{"compound": "Mn5Ge", "space_group": "Cmmm", "method": "revTPSS", "largest site-resolved magnetic moment [Bohr magnetons]": 2.46, "saturation magnetization [T]": 0.00, "magnitude of the spin polarization at the Fermi level [%]": 0.00}
{"compound": "AlTi4N3 MAX phase", "method": "r²SCAN+DMFT at 600 K, paramagnetic", "effective mass enhancement from dynamical mean-field theory": 1.17, "DMFT gap in the paramagnetic phase [eV]": 0.0, "experiment": "band gap 0 eV (a metal, no gap)"}
{"compound": "Mg3Se2S", "space_group": "Cc", "method": "DFT-r2SCAN", "atomic volume [Å³/atom]": 25.0}
{"compound": "Sr6Y3Cu8FeO22", "space_group": "P2/m", "method": "r²SCAN+U", "formation enthalpy [eV atom⁻¹]": -2.14}
{"compound": "Fe3Co3Si2", "space_group": "R3m", "method": "DFT-r2SCAN", "shear modulus μ [GPa]": 126, "Young modulus [GPa]": 322}
{"compound": "Ga2GeTe", "space_group": "I-42d", "method": "r²SCAN+rVV10", "total magnetic moment per atom [Bohr magnetons per atom]": 0.00}
{"compound": "YZrFe4", "space_group": "F-43m", "method": "DFT-r2SCAN", "largest site-resolved magnetic moment [Bohr magnetons]": 2.56, "saturation magnetization [T]": 0.86, "magnitude of the spin polarization at the Fermi level [%]": 16}
{"compound": "sarcopside-type Ni3(PO4)2", "space_group": "P21/c", "method": "r²SCAN+U+rVV10", "ρ [g/cc]": 4.44, "energy relative to competing phases [meV per atom]": -24}
{"compound": "V4O7", "space_group": "P-1, no. 2", "method": "DFT-HSE06", "calculated minimum direct band gap [eV]": 2.16, "ρ [g/cc]": 4.74, "energy relative to competing phases [meV per atom]": 3, "experiment": "band gap 0.15 eV"}
{"compound": "Na2Cu5Si4O14", "space_group": "P-1, no. 2", "method": "r²SCAN+U+rVV10", "remark": "the magnetic order is undecided", "largest site-resolved magnetic moment [Bohr magnetons]": 0.73, "saturation magnetization [T]": 0.12, "magnetic energy difference ΔE = E_other − E_FM (lowest-energy other order) [meV per magnetic atom]": -6.7}
{"compound": "Sr2Ta2O7", "space_group": "Cmcm, no. 63", "method": "DFT-r2SCAN", "calculated E_g [eV]": 3.48, "experiment": "band gap 4.6 eV"}
{"compound": "Sc4SnS2", "space_group": "Cmcm, no. 63", "method": "DFT-r2SCAN", "bulk modulus B [GPa]": 89}
{"compound": "ZnBeSi2N4(210) slab", "space_group": "Pc, no. 7", "method": "DFT-r2SCAN", "surface energy σ [J/m²]": 2.29}
{"compound": "SiPo", "space_group": "R3m, no. 160", "method": "r²SCAN+rVV10", "shear modulus μ [GPa]": 31, "Young modulus [GPa]": 73}
{"compound": "half-Heusler ZrPdGe", "method": "DFT-HSE06", "calculated minimum direct band gap [eV]": 1.70}
{"compound": "Al2SbAs", "space_group": "I-42d, no. 122", "method": "r²SCAN+rVV10", "atomic volume [Å³/atom]": 25.8}
{"compound": "HgBeSe2", "space_group": "I-42d", "method": "r²SCAN+rVV10", "total magnetic moment per atom [Bohr magnetons per atom]": 0.00}
{"compound": "MgVO3", "space_group": "Cmcm", "system": "double counting: following, kelvin: 600", "method": "r²SCAN+DMFT at 600 K, paramagnetic", "DMFT gap in the paramagnetic phase [eV]": 1.75, "maximum persistent local magnetic moment along one axis in the paramagnetic state (DMFT) [Bohr magnetons]": 1.01, "largest DMFT instantaneous local moment m_inst along the spin quantisation axis [Bohr magnetons]": 1.57}
{"compound": "MgZn2Te3", "space_group": "Cc", "system": "gap: HSE06, wavelength: 365, thickness: 500", "method": "r²SCAN with independent particles and HSE06's gap", "spread of the absorption onset energy E_onset between polarisations [eV]": 0.02, "α(365 nm) [per μm]": 11.24, "theoretical maximum solar cell efficiency for a film 500 nm thick [%]": 11.8, "IPA optical dielectric constant": 6.55}
{"compound": "CuAl2Cr3S8", "space_group": "R3m, no. 160", "method": "DFT-r2SCAN", "formation enthalpy [eV atom⁻¹]": -1.11}
{"compound": "LaSiAs3", "space_group": "Pna21", "method": "DFT-r2SCAN", "bulk modulus B [GPa]": 57}
{"compound": "defect chalcopyrite ZnGa2Te4(103) slab", "space_group": "I-4, no. 82", "method": "r²SCAN+rVV10", "surface energy σ [J/m²]": 0.53}
{"compound": "LiBi2Cl7", "space_group": "P-1", "system": "(111) surface", "method": "r²SCAN+rVV10", "surface energy σ [J/m²]": 0.18}
{"compound": "K2VO3", "space_group": "Cmcm, no. 63", "method": "r²SCAN+U", "shear modulus μ [GPa]": 30, "Young modulus [GPa]": 77}